DFT results

| Formula | Space group | Case | Functional | Calculated direct gap E<sub>g</sub>,dir [eV] | experiment |
|---|---|---|---|---|---|
| Li<sub>2</sub>SrSiO<sub>4</sub> | No. 152 | at a pressure of 5 GPa | DFT (PBE) | 5.346 | - |
| BaSrZr<sub>2</sub>O<sub>6</sub> | No. 44 | at a pressure of 8 GPa | DFT (r2SCAN) | 4.237 | - |
| PbGeO3 | Pm-3m | -1% uniaxial strain along [001] | hybrid DFT (HSE06) | 3.004 | - |
| rock-salt PbTe | - | - | hybrid DFT (HSE06) | 1.098 | smallest direct gap 0.32 eV (rocksalt, 300 K, direct) |
| MgFBr | No. 194 | - | hybrid DFT (HSE06) | 5.171 | - |
| CaAgAs | No. 194 | - | HSEsol | 0.237 | - |
| SbSBr | Pnma | - | HSE06@PBE | 2.545 | optical gap 2.2 eV (approximate, light absorption) |
| 2H-AlP | - | +2% biaxial strain parallel to (0001) | HSE06@PBE | 2.762 | unstrained AlP (cubic, F-43m): smallest direct gap 3.6 eV (4.2 K, at Γ point) |
| cubic perovskite CsHgF<sub>3</sub> | No. 221 | - | GW (G0W0@PBE) | 4.327 | - |
| MgCdZnSe<sub>3</sub> | No. 156 | - | DFT (r2SCAN) | 1.586 | - |
| Ca<sub>2</sub>OsH<sub>6</sub> | No. 225 | same cell size and shape as Sr<sub>2</sub>OsH<sub>6</sub> | HSE06@PBE | 3.787 | - |
| Hg<sub>2</sub>SSe | No. 156 | -2.4% biaxial strain parallel to (0001) | B3PW91 | 0.416 | - |
| Li<sub>2</sub>Cu<sub>2</sub>SeTe | No. 99 | - | hybrid DFT (HSE06) | 1.772 | - |
| CsCu<sub>2</sub>Br<sub>3</sub> | No. 63 | -2.4% biaxial strain parallel to (001) | DFT (PBE) | 1.699 | unstrained CsCu2Br3 (Cmcm): optical gap 3.89 eV (powder, photoluminescence excitation peak at room temperature) |
| PbCdTe<sub>2</sub> | No. 160 | - | DFT (PBE) | 1.286 | - |
| BiSbSeTe<sub>2</sub> | - | two-dimensional crystal | DFT (PBEsol) | 0.960 | - |